First-principles data

PET-OMat-S (machine-learned potential) predicts that tin arsenide (I4mm, #107) has a V/N of 25.8 Å³ per atom.
DFT-PBEsol gives lead titanate (P4mm, #99) a hole effective mass (harmonic mean over directions) of 0.468 m_0, a shear modulus (VRH average) of 47.76 GPa, a polycrystalline Young's modulus (Hill) of 120.7 GPa, a second-order elastic constant C11 of 255.1 GPa and a second-order elastic constant C12 of 109.1 GPa. When it is measured, the Young's modulus is 81 GPa (298 K), the C11 is 235 GPa (perovskite, 300 K, Brillouin scattering) and the C12 is 101 GPa (single crystal, Brillouin scattering).
HSE06@PBE predicts that 3C-silicon carbide (F4̄3m, #216) (P = 2 GPa) has a computed electronic band gap of 2.25 eV. When SiC (3C, F-43m) at ambient pressure is measured, the band gap is 2.2 eV (298 K).
DFT-PBEsol gives gallium phosphide ((001) plane strained biaxially by +1.6%) an effective mass of electrons of 0.32 m_0. Experiment gives GaP (F-43m) an electron mass of 0.25 m_e (n-type, cyclotron mass, B along [100], pulsed-field cyclotron resonance).
DFT-PBEsol predicts that Al₂NP (R3̄m, #166) (remark: without LO-TO splitting) has a maximum zone-center phonon frequency (no LO-TO splitting) of 491 cm-1.
DFT-PBE predicts that Al3In (Pm-3m) (remark: doubtful: it includes the strain energy of another functional's geometry) has a mixing enthalpy (reference states: Al and In, both in space group Fm3̄m) of 159.6 meV per atom.
MEAM (force field) gives aluminum ([110] axis strained uniaxially by -1%) a V/N of 16.5 Å³ per atom. Experiment gives unstrained Al (Fm-3m) a volume of 16.41 Å³/atom (diffraction).
GLLB-SC predicts that ordered Ga₀.₅Al₀.₅N (P3m1, #156) has an effective mass of electrons of 0.25 m_0.
DFT (r2SCAN) predicts that the gallium aluminum nitride Ga₂AlN₃ (P3m1, #156) (+3% biaxial (0001) strain at constant perpendicular cell length) has an effective mass of electrons of 0.19 m_0.
DFT (r2SCAN) gives the zirconium niobium carbide ZrNbC (R3m, #160) a V/N of 15.6 Å³ per atom.
optB88-vdW predicts that the tungsten molybdenum nitride WMoN (I4₁md, #109) has a computed electronic band gap of 0.00 eV.
DFT-PBEsol gives Zr₃V intermetallic (Fm3̄m, #225) (remark: doubtful: the cell and its end members may not have kept one structure) a mixing enthalpy (reference states: V and Zr, both in space group Im3̄m) of 136.4 meV per atom.
PET-OMAD-S (machine-learned potential) gives SrCd2Sb2 (P-3m1) a shear modulus (VRH average) of 16.15 GPa, a polycrystalline Young's modulus (Hill) of 42.82 GPa, a second-order elastic constant C11 of 77.98 GPa, a second-order elastic constant C12 of 29.07 GPa, a second-order elastic constant C13 of 24.94 GPa and a second-order elastic constant C33 of 59.30 GPa.
PBE+D3 predicts that cubic BAs (F-43m) (+2.4% uniaxial strain along [111]) has a lowest optical-branch frequency at the BZ center (negative for an imaginary mode) of 663.0 cm-1.
SevenNet-l3i5 (machine-learned potential) gives α-titanium (P6₃/mmc, #194) a lowest optical-branch frequency at the BZ center (negative for an imaginary mode) of 89.28 cm-1.
RPBE predicts that β-cobalt aluminide has a V/N of 11.8 Å³ per atom.
DFT-PBE predicts that L10 CuPd (remark: doubtful: the cell and its end members may not have kept one structure) has a mixing enthalpy (reference states: Pd and Cu, both in space group Fm3̄m) of -119.3 meV per atom.
DFT-PBE predicts that Hf2VCN2 (P3m1) (remark: doubtful: it includes the strain energy of another functional's geometry) has a ΔEf of -1.38 eV/atom.
revPBE gives B2 TiRu (Pm-3m) an electronic DOS in a window of about ±0.4 eV centered on the Fermi energy of 0.285 states/eV per atom.
AM05 predicts that Rb (Im-3m) has a second-order elastic constant C44 of 2.09 GPa, a direction-averaged Drude plasma frequency of 3.739 eV and a mean ρ0 × λ over crystal directions of 25.69 10⁻¹⁶ Ω m². Experiment gives it a C44 of 1.71 GPa (cubic, single crystal, 170 K) and a plasma energy of 3.65 eV (from optical plasma edge, core polarisation neglected).
DFT-PBE predicts that L1₂-ordered AgPd₃ (remark: doubtful) has a mixing enthalpy (reference states: Ag and Pd, both in space group Fm3̄m) of -27.18 meV per atom.
DFT-PBEsol predicts that rocksalt hafnium carbide (Fm3̄m, #225) has a ΔEf of -1.01 eV/atom. Measurements on it find a formation enthalpy of -1.171 eV/atom (cubic, 298 K).
DFT-PBEsol predicts that sodium chloride (P = 2 GPa) has a lattice parameter along the a axis of 5.478 Å, a ρ_calc of 2.362 g cm⁻³, an average distance from each atom to its closest neighbor of 2.739 Å, a min. Na–1NN distance of 2.739 Å, a maximum distance from Na to its first-shell neighbors of 2.739 Å and a (V − V0)/V0 of -6.334 %. In experiments on NaCl (Fm-3m) at ambient pressure, a = 5.64 Å (298 K). In experiments on NaCl (halite, Fm-3m) at ambient pressure, the density is 2.165 g/cm³ (298 K).
DFT-PBEsol gives RhNiAg₂ intermetallic (P4/mmm, #123) a ΔEf of 0.32 eV/atom.
DFT (r2SCAN) gives TaMo2N3 (P-62m) a second-order elastic constant C33 of 788.1 GPa, a second-order elastic constant C44 of 129.2 GPa, a νH of 0.280, a polycrystalline longitudinal sound velocity of 7.416 km s⁻¹, a transverse elastic wave velocity in the polycrystal of 4.102 km s⁻¹ and a θD^el of 624.9 K.
DFT-PBE gives NiRuCu2 (I4/mmm) a V/N of 12.4 Å³ per atom.
MACE-MPA-0 (machine-learned potential) predicts that MoAl₂ intermetallic (P6/mmm, #191) has an incompressibility of 160 GPa.
DFT-PBEsol gives rocksalt sodium fluoride a computed lowest direct bandgap of 6.181 eV. Experiment gives it a band gap of 11.5 eV (approximate).
MACE-MPA-0 (machine-learned potential) predicts that copper gallium sulfide (R3̄m, #166) has a lowest optical-branch frequency at the BZ center (negative for an imaginary mode) of 74.31 cm-1.
SCC-DFTB (tight binding) gives C (Fd-3m) (-0.8% biaxial strain in the (001) plane) a hole effective mass (harmonic mean over directions) of 0.433 m_0, an energy difference ΔE with respect to the unstrained lattice of 2.982 meV per atom and an avg. in-plane stress (+ = tension) of -10.77 GPa. Experiment gives C (diamond, Fd-3m) a hole mass of 1.1 m_e (single crystal, 1e+16 carriers per cm³, 300 K, type IIb, p-type, optical).
HSE06@PBE predicts that zinc-blende BeS (F-43m) (at 12 GPa) has a computed electronic band gap of 3.82 eV. Experiment gives BeS (F-43m) at ambient pressure a band gap of 5.5 eV.
RPBE gives fcc potassium an electronic DOS in a window of about ±0.2 eV centered on the Fermi energy of 0.756 states/eV per atom, an average Fermi velocity of 8.098 10⁵ m/s, a direction-averaged Drude plasma frequency of 4.217 eV and a mean ρ0 × λ over crystal directions of 21.84 10⁻¹⁶ Ω m². Experiment gives K (Im-3m) a plasma energy of 3.84 eV (300 K, extrapolated from infrared, Drude fit from infrared).